DFT results

Formula & Symmetry & Case & Theory & Remark & Result & experiment \\
\hline
Zr$_3$InC & Cmcm, no. 63 & - & r²SCAN-L & - & electronic density of states near the Fermi level (within about 0.4 eV) 0.649 states/eV per atom & - \\
platinum monosilicide & - & (101)-oriented slab, ≈8 Å thick, Pt → Pd substitution at the outermost Pt sites & DFT-HSE06 & - & electronic density of states near the Fermi level (within about 0.2 eV) 0.348 states/eV per atom & - \\
rock-salt yttrium(III) nitride & - & Pb$_\text{Y}$, 1 out of 16 & MS-B86bl & doubtful & total magnetic moment per cell 0.472 Bohr magnetons; largest single-site spin moment (m$_{max}$) 0.096 Bohr magnetons & - \\
Sr$_2$Y$_2$Au$_2$Se$_3$S$_3$ & Pm, no. 6 & - & PET-OMAD-S (machine-learned potential) & doubtful: the cell and its end members may not have kept one structure & alloy formation enthalpy from the P21/m parent compounds SrYAuSe$_3$ and SrYAuS$_3$ 32.05 meV per atom & - \\
Sc$_4$HfCu$_5$ & P4/mmm, no. 123 & - & PET-OMAD-S (machine-learned potential) & - & formation enthalpy -0.2 eV per atom & - \\
Zr$_5$C$_3$Sn$_2$ & P$\bar{1}$, no. 2 & V$_\text{Zr}^{0}$ (site 2 of 3), 30-atom supercell, referenced to the pure elements & DFT-r2SCAN & - & defect formation energy 4.5 eV & - \\
RhCo$_4$Ga$_5$ & P4/mmm, no. 123 & (110) surface, 4.1 Å thick layer & DFT (LDA) & - & electronic density of states near the Fermi level (within about 0.2 eV) 1.390 states/eV per atom; degree of spin polarisation around E$_F$ -58.53 %; largest single-site spin moment (m$_{max}$) 0.694 Bohr magnetons & - \\
SrCo2Sb2 & I4/mmm & (101) surface, 8.0 Å film & r²SCAN+rVV10 & - & electronic density of states near the Fermi level (within about 0.2 eV) 0.632 states/eV per atom; degree of spin polarisation around E$_F$ -13.77 %; largest single-site spin moment (m$_{max}$) 1.747 Bohr magnetons & - \\
AgIn$_4$SbSe$_8$ & R3m, no. 160 & V$_\text{Se}^{0}$ (next to 1 Ag and 3 In), simulation box of 28 atoms & r²SCAN+SOC & - & electronic density of states near the Fermi level (within about 0.4 eV) 0.209 states/eV per atom & - \\
ScPtCu & I4mm, no. 107 & (110) surface, 9.5 Å thick layer & WC & - & electronic density of states near the Fermi level (within about 0.2 eV) 0.575 states/eV per atom & - \\
CuIn$_5$S$_4$Se$_4$ & P$\bar{4}$2m, no. 111 & - & DFT-r2SCAN & - & a-axis length 5.717 Å; c 11.33 Å & - \\
YHfCu4 & P4/mmm & (110) surface, 9.4 Å film & DFT-r2SCAN & - & electron work function 3.8 eV & - \\
In$_4$SeS & Pm, no. 6 & - & DFT-PBEsol & - & electronic density of states near the Fermi level (within about 0.4 eV) 0.286 states/eV per atom; alloy formation enthalpy from the Cmcm parent compounds In$_2$Se and In$_2$S 5.265 meV per atom & - \\
Ba$_2$RuZnN & P4/mmm, no. 123 & F$_\text{N}$, 1 out of 6 & GAM & - & electronic density of states near the Fermi level (within about 0.4 eV) 0.585 states/eV per atom & - \\
Ta$_3$NbCo$_{12}$ & P$\bar{6}$m2, no. 187 & V$_\text{Ta}^{0}$ (site 2 of 2), simulation box of 48 atoms & PBEsol+DMFT & - & highest long-lived on-site d-electron moment in the paramagnetic (PM) phase 0.431 Bohr magnetons & - \\
CaMg$_4$NbO$_6$ & C2/m, no. 12 & - & DFT-r2SCAN & - & mean atomic volume 10 Å³ per atom & - \\
ilmenite-type zinc tin trioxide & R$\bar{3}$, no. 148 & - & DFT (LDA) & - & calculated largest energy gap near the Fermi level 1.583 eV; calculated energy separation between the highest filled and lowest empty states 1.583 eV & optical gap 3.7 eV (at an unstated temperature, by optical absorption) \\
SrAg$_2$S$_2$ & P$\bar{3}$m1, no. 164 & Na$_\text{Sr}$, 1 out of 9 & vdW-DF3-opt2 & - & calculated largest energy gap near the Fermi level 0.728 eV; calculated energy separation between the highest filled and lowest empty states 0.000 eV & - \\
LiBaGaP$_2$ & C2/m, no. 12 & (100) surface, 10.8 Å thick layer & HSE12 & - & calculated energy gap 1.5 eV & - \\
LaPSe & Pnma, no. 62 & - & DFT-HSE06 & - & mean atomic volume 25 Å³ per atom & - \\
Pd$_4$Ag & Immm, no. 71 & (001) surface, 13.8 Å thick layer & HISS & doubtful: it includes the strain energy of another functional's geometry & surface energy 1.6 J m⁻² & - \\
Ti$_5$Se$_4$ & I4/m, no. 87 & (101) surface, 6.5 Å thick layer & DFT-r2SCAN & - & electron work function 3.6 eV & - \\
CsAuH$_3$ & I4/mmm, no. 139 & Sr$_\text{Cs}$, 1 out of 6 & DFT-PBEsol & - & ΔE$_{sub}$ 0.0 eV & - \\
SnGeSe$_4$ & P1, no. 1 & Sb$_\text{Se}$ (site 3 of 4), 1 out of 24 & DFT-HSE06 & doubtful: it includes the strain energy of another functional's geometry & ΔE$_{sub}$ 1.7 eV & - \\